At the GGA-PBEsol level, Li2AgNbO4 (space group No. 187) shows a mass per unit volume of 4.548 g/cm3, a mean NN distance of 1.992 angstrom, a unit-cell parameter a of 3.504 angstrom, a unit cell dimension c of 9.566 angstrom and an average distance from the Ag site to its 3 nearest neighbors of 2.023 angstrom.

According to PBE+D3(BJ), ordered MgS0.5Se0.5 (space group No. 115) (+1.6% uniaxial strain along [001], other dimensions held) has an energy difference ΔE with respect to the unstrained lattice of 1.136 meV per atom and a tension-positive uniaxial stress of 1.038 GPa.

At the rigid-ion Morse (force field) level, BaSnGe3O9 (space group No. 188) (at 8 GPa) shows a volume of 14.8 Å³ per atom. Measurements on BaSnGe3O9 (P-6c2) at ambient pressure find a volume of 15.04 Å³/atom (diffraction).

According to DFT-LDA, Ag2SnCl6 (space group No. 128) (remark: doubtful: it includes the strain energy of another functional's geometry) has a formation energy of -0.86 eV/atom.